Calculated properties

We ran HSE06 on O₆Rh₂U (space group P4₂/mnm) and found that its calculated band gap Eg is 2.13 eV.

When Li₂N₂Zr (space group P-3m1) is calculated with HSE06, the calculated band gap Eg is 2.78 eV.

When RbY2CuS4 (space group Cmcm) is calculated with HSE06, the calculated band gap Eg is 1.93 eV.

We ran r²SCAN+rVV10 on CoGa11Se30 (space group P1) and found that its calculated band gap Eg is 0.37 eV.

When As₃SiZr₂ (space group Pmn2₁) is calculated with r2SCAN, the calculated band gap Eg is 0.00 eV.

When BeO₂Zn (space group Pna2₁) is calculated with r2SCAN, the calculated band gap Eg is 3.52 eV.

We ran HSE06 on AgLa₅Te₄ (space group I4/m) and found that its calculated band gap Eg is 0.00 eV.

When rock-salt FNa is calculated with HSE06, the calculated band gap Eg is 8.73 eV. In experiments on it, the optical gap is 10.6 eV (lowest absorption peak).

We ran HSE06 on Sr2DyTaO6 (space group P21/c) (remark: 4f levels left out) and found that its calculated band gap Eg is 5.48 eV.

We ran r2SCAN on CrSi23O48 (space group C2) and found that its calculated band gap Eg is 2.26 eV.

When CuC₂H₄SI (space group P-1) is calculated with HSE06, the calculated band gap Eg is 3.88 eV.

We ran HSE06 on Gd₃O₆Y (space group R-3) and found that its calculated band gap Eg is 5.52 eV.